Compound; Space group; Theory; Remark; Result; experiment
NaCrTiO4; Pnma; HSE06; -; computed Eg (direct) 3.31 eV; -
VK3O4; P213; r²SCAN; -; computed Eg (direct) 4.50 eV; -
Sc2SiO5; Pnnm; HSE06; -; computed Eg (direct) 6.52 eV; -
SnMgP2; P-4m2; HSE06; -; "computed Eg (direct) 1.43 eV; bandgap calculated with spin–orbit coupling (SOC) 1.41 eV"; -
BiRbO3; Fd-3m; HSE06; -; computed Eg (direct) 0.84 eV; -
Sr2TeSe; R-3m; HSE06; -; "computed Eg (direct) 3.21 eV; bandgap calculated with spin–orbit coupling (SOC) 2.25 eV"; -
CuAlZrSiN4; Pc; HSE06; -; computed Eg (direct) 3.65 eV; -
BeCd2MgS4; Pc; HSE06; -; "computed Eg (direct) 3.41 eV; bandgap calculated with spin–orbit coupling (SOC) 3.39 eV"; -
Cu2CaO4; Fmmm; HSE06; -; computed Eg (direct) 2.65 eV; -
Y5Dy11O24; P1; HSE06; 4f levels left out; computed Eg (direct) 5.56 eV; -
YTlS2; R-3m; HSE06+D3; -; "computed Eg (direct) 3.24 eV; bandgap calculated with spin–orbit coupling (SOC) 1.86 eV; density ρ 5.95 g/cc; energy relative to competing phases -25 meV/atom"; -
Ta2CaO6; Pbcn; HSE06; -; computed Eg (direct) 6.08 eV; -
InAl2P3; Cc; HSE06; -; computed Eg (direct) 2.51 eV; -
LuP2O2N3; P21/c; HSEsol; -; "computed Eg (direct) 5.60 eV; density ρ 5.92 g/cc; energy relative to competing phases -39 meV/atom"; -
BiSiAsO5; R3; HSE06; -; "computed Eg (direct) 4.90 eV; bandgap calculated with spin–orbit coupling (SOC) 4.79 eV"; -
ZnMgSiO4; Imma; HSE06; -; computed Eg (direct) 5.19 eV; -
Ga5Al4SbAs6P2; Imm2; HSE06; -; "computed Eg (direct) 1.15 eV; bandgap calculated with spin–orbit coupling (SOC) 1.11 eV; density ρ 4.38 g/cc; energy relative to competing phases 20 meV/atom"; -
BeGeN2; P21; HSE06; -; "computed Eg (direct) 5.04 eV; bandgap calculated with spin–orbit coupling (SOC) 5.04 eV; density ρ 4.99 g/cc; energy relative to competing phases -150 meV/atom"; BeGeN2 (Pmc21): band gap = 4.9 eV (powder, diffuse reflectance)
Sr3CuO6; P21/c; r²SCAN+U+rVV10; -; computed Eg (direct) 1.82 eV; -
In2MgSe4; I-4; HSE06; -; computed Eg (direct) 2.30 eV; -
VBa2Se4; P21/m; HSE06; -; "computed Eg (direct) 1.71 eV; bandgap calculated with spin–orbit coupling (SOC) 1.68 eV"; -
Ag2HgGeTeS3; Cm; HSE06; -; "computed Eg (direct) 0.88 eV; bandgap calculated with spin–orbit coupling (SOC) 0.80 eV"; -
Zr2Ba3S7; Pnma; HSE06; -; computed Eg (direct) 1.58 eV; Zr2Ba3S7 (P42/mnm): band gap = 1.28 eV (single crystal, 295 K, photoluminescence peak)
SrCaYTaO6; P-1; HSE06; -; "computed Eg (direct) 5.62 eV; bandgap calculated with spin–orbit coupling (SOC) 5.53 eV"; -